Task: estimate the r2SCAN result for tetragonal ordered Sn0.5Ge0.5Se (#123).
Answer: V/N 24.8 Å³ per atom

Q: What does PBEsol give for tetragonal dibarium titanate (#139) (lattice parameters set to Sr2TiO4 values)?
A: The mean nearest-neighbour distance is 2.091 angstrom and the average Ba-site bond length (9 nearest neighbors) is 2.684 angstrom.

Task: estimate the LDA result for B20 ruthenium monosilicide.
Answer: V/N 12.8 Å³ per atom

Q: What does PBEsol give for orthorhombic intermetallic K2AgBi (#63) (uniaxially strained by -1.5% along [100])?
A: The electron effective mass is 0.17 m₀.

Task: estimate the PBE result for orthorhombic intermetallic AuGa3 (#38) (applied [010]–[100] shear of +4.5%).
Answer: DOS within ~0.2 eV of EF 0.398 states/eV per atom, Fermi-surface average of vF 10.01 10⁵ m/s, total energy per atom referenced to zero strain 1.342 meV atom⁻¹ and shearing stress (τ) 0.676 GPa

Task: estimate the PBE result for hexagonal tungsten germanide WGe (#187).
Answer: V/N 16.1 Å³ per atom

Q: What does PET-OMat-S+D3(BJ) (machine-learned potential) give for tetragonal indium gallium aluminum arsenide In2GaAlAs4 (#115)?
A: The polycrystalline shear modulus in the Voigt-Reuss-Hill approximation is 29.79 GPa, the polycrystalline Young's modulus (Hill) is 76.95 GPa, the second-order elastic constant C11 is 109.3 GPa, the second-order elastic constant C12 is 27.28 GPa, the second-order elastic constant C13 is 48.24 GPa and the second-order elastic constant C33 is 87.41 GPa.

Task: estimate the PBE result for monoclinic AlNbO4 (C2/m).
Answer: calculated electronic band gap 3.58 eV

Q: What does r2SCAN give for rock-salt TiN (Fm-3m) (+1.5% uniaxial strain along [001])?
A: The DOS within ~0.2 eV of EF is 0.393 states/eV per atom and the Fermi-surface average of vF is 7.563 10⁵ m/s.

Task: estimate the LDA result for orthorhombic disodium selenate (#70) (uniaxially strained by +2.4% along [001]).
Answer: calculated minimum direct band gap 3.179 eV

Task: estimate the PET-OMat-S (machine-learned potential) result for monoclinic hafnium titanium vanadium oxide HfTi2VO8 (#3) (uniaxially strained by -2% along [010]).
Answer: total energy per atom referenced to zero strain 2.165 meV atom⁻¹ and uniaxial stress (tension positive) -2.741 GPa

Q: What does AM05 give for orthorhombic GeSi2 (#44) (2 GPa) (remark: without LO-TO splitting)?
A: The top zone-centre optical mode is 492 cm⁻¹.

Task: estimate the r2SCAN+rVV10 result for tetragonal hafnium tin oxide HfSn3O8 (#121) (10 GPa).
Answer: calculated minimum direct band gap 3.011 eV

Task: estimate the PBEsol result for K2TiMoO6 (P4/mmm) (at 5 GPa).
Answer: DOS within ~0.2 eV of EF 0.091 states/eV per atom

Task: estimate the PBEsol result for WC-type niobium(III) nitride (#187) ((0001) biaxial strain, ε = +1%).
Answer: V/N 10.8 Å³ per atom
When unstrained NbN (P-6m2) is measured, the volume is 10.44 Å³/atom (diffraction).

Q: What does PBE give for K2NiF4-type distrontium stannate (#139) ((001) biaxial strain, ε = +1.5%)?
A: The calculated minimum direct band gap is 2.800 eV.
Measurements on unstrained Sr2SnO4 (Cmce) find an optical gap of 4.6 eV (roughly, at an unstated temperature, by optical absorption).

Task: estimate the HSE06@PBE result for a two-dimensional structure of ordered W0.5Mo0.5Te2 (uniaxial ΔL/L0 = -1.5% along the in-plane direction orthogonal to a shortest lattice vector).
Answer: calculated electronic band gap 1.64 eV

Task: estimate the MACE-MPA-0 (machine-learned potential) result for orthorhombic ordered Ge1.5Si1.5N4 (#44) ((100) biaxial strain, ε = +2.25%).
Answer: total energy per atom referenced to zero strain 17.27 meV atom⁻¹ and mean in-plane stress σ∥ (positive = tensile) 12.55 GPa

Q: What does PBEsol give for tetragonal BaC2 (I4/mmm)?
A: The average electronic part of the relative permittivity is 3.510.

Task: estimate the PBE result for hexagonal Ge3Hf3N8 (#174) (remark: doubtful).
Answer: formation energy -0.65 eV/atom

Task: estimate the PBEsol result for MgNd2Cu2 (P4/mbm) (-2.4% biaxial strain in the (001) plane, other dimensions held) (remark: doubtful).
Answer: DOS within ~0.2 eV of EF 3.899 states/eV per atom and total energy per atom referenced to zero strain 34.96 meV atom⁻¹

Q: What does r2SCAN+rVV10 give for CdI2-type hafnium(IV) selenide?
A: The V/N is 25.2 Å³ per atom.

Task: estimate the r2SCAN result for orthorhombic yttrium monoaluminate.
Answer: formation energy -3.70 eV/atom
In experiments on it, the formation enthalpy is -1813.4 kJ/mol (perovskite, 298 K).

Task: estimate the optB88-vdW result for rhombohedral ordered Cd0.5Zn0.5S (#160) ((0001) biaxial strain, ε = -1%).
Answer: V/N 22.9 Å³ per atom